First-principles data

CoCu3Ni2 in #47, -3% uniaxial strain along [010] by EAM (force field) => V/N 11.4 Å³ per atom
K2NaO13V6 in #12 by PBE+U => V/N 12.2 Å³ per atom
Cd2SSe in #160, +1% biaxial strain in the (0001) plane by SevenNet-0+D3(BJ) (machine-learned potential) (remark: without LO-TO splitting) => maximum zone-center phonon frequency (no LO-TO splitting) 249 cm^-1
Co8Fe2MnNi in #35, -3.6% biaxial strain in the (001) plane, other dimensions held by MEAM (force field) => elastic strain energy 40.66 meV/atom, average in-plane stress (σxx + σyy)/2 (tensile > 0) -17.61 GPa
AlB3N4 in #115, +3% biaxial strain in the (110) plane by GFN1-xTB (tight binding) => mh* (harmonic average over directions) 1.385 mₑ, elastic strain energy 20.79 meV/atom, average in-plane stress (σxx + σyy)/2 (tensile > 0) 14.82 GPa
TiO2-II in Pbcn, +1.6% uniaxial strain along [001] by LAK => mh* (harmonic average over directions) 1.064 mₑ, elastic strain energy 2.017 meV/atom, σ_uniaxial (tensile > 0) 4.599 GPa [experiment: unstrained TiO2 (anatase, I41/amd): hole mass 0.8 m_e (298 K)]
In2SSe in #164 by PBE+D3(BJ) => calculated minimum direct band gap 0.566 eV
vacancy-ordered double perovskite Cs2TeCl6 in Fm-3m by PBEsol => static dielectric constant 7.5
W4Se7Te in P3m1, -4.5% biaxial strain in the (0001) plane by PBE0@PBE => calculated bandgap 1.58 eV
CsAg3O2 in P-3m1, +0.8% biaxial strain in the (0001) plane by PBEsol => V/N 25.0 Å³ per atom
B2 AuZn in Pm-3m by PBE => V/N 16.1 Å³ per atom [experiment: volume 15.48 Å³/atom (diffraction)]
Mg2PtPd in Fm-3m, +0.5% uniaxial strain along [111] by EAM (force field) => V/N 17.8 Å³ per atom
CoAgAl2 in P4/mmm, -2% biaxial strain in the (001) plane by PET-OMat-S (machine-learned potential) => minimum optical phonon frequency ω_min at the Γ point (imaginary modes negative) 76.84 cm^-1
otavite (cadmium carbonate) in #167, +1.5% biaxial strain in the (10-10) plane, other dimensions held by PBE => elastic strain energy 2.640 meV/atom, average in-plane stress (σxx + σyy)/2 (tensile > 0) 2.669 GPa
AuBi3 in #123, at 2 GPa by WC => V/N 29.6 Å³ per atom
Hf2O9Pb3Zr in #6 by MACE-MPA-0 (machine-learned potential) (remark: without LO-TO splitting) => maximum zone-center phonon frequency (no LO-TO splitting) 732 cm^-1
CaPbRu2O6 in Imm2 by MACE-MPA-0 (machine-learned potential) => minimum optical phonon frequency ω_min at the Γ point (imaginary modes negative) 63.21 cm^-1
CoAu2AgSn4 in P2/m by MACE-MPA-0 (machine-learned potential) (remark: without LO-TO splitting) => maximum zone-center phonon frequency (no LO-TO splitting) 196 cm^-1
InO3Sc in #156, -2.4% biaxial strain in the (11-20) plane by GLLB-SC => conduction-band effective mass 0.41 mₑ
Sr2TiSnO6 in Fm-3m by MACE-MPA-0 (machine-learned potential) => V/N 13.0 Å³ per atom
simple cubic tin by vdW-DF-cx => calculated bandgap 0.00 eV [experiment: Sn (α, Fd-3m): band gap 0.0 eV (0 K)]
CdO in P4/nmm by LDA (remark: without LO-TO splitting) => maximum zone-center phonon frequency (no LO-TO splitting) 455 cm^-1 [experiment: CdO (rocksalt, Fm-3m): highest zone-centre phonon 262 cm⁻¹ (infrared measurements)]
orthorhombic O4PV in #63 by PET-OMat-S (machine-learned potential) (remark: not the ground state) => V/N 11.3 Å³ per atom [experiment: volume 10.65 Å³/atom (diffraction)]
AgGa2Li in #225 by PBEsol => minimum optical phonon frequency ω_min at the Γ point (imaginary modes negative) 122.2 cm^-1
WFe in Cmmm by revPBE => magnetic moment per atom 0.00 μ_B/atom
InO6Pb2V in #123 by LDA => lattice parameter a 3.976 Å, c lattice constant 7.868 Å, crystal density 9.027 g/cm^3, mean nearest-neighbour (NN) spacing 2.078 Å
BiInSe3, 2D slab by HSE06@PBE (remark: doubtful) => E_vac − E_VBM 6.55 eV
AgCdLi2 in #216 by r2SCAN => V/N 17.4 Å³ per atom
AsCl6K2Na in #225, at 4 GPa by GW (G₀W₀@PBE) => calculated bandgap 4.85 eV
strontium manganite (SrMnO3) in #194, on the lattice of BaMnO3 by r2SCAN => calculated bandgap 1.33 eV [experiment: SrMnO3 (4H hexagonal perovskite, P63/mmc): band gap 2.5 eV (film, UV-Vis transmission)]
NbS3SeW in #12, +1.5% biaxial strain in the (100) plane by optB88-vdW (remark: doubtful) => density of electronic states g(E) within roughly 0.4 eV on either side of the Fermi level 0.461 states/eV per atom
Hf5N5O2 in #12, -1.5% uniaxial strain along [010] by MACE-MPA-0 (machine-learned potential) => V/N 11.5 Å³ per atom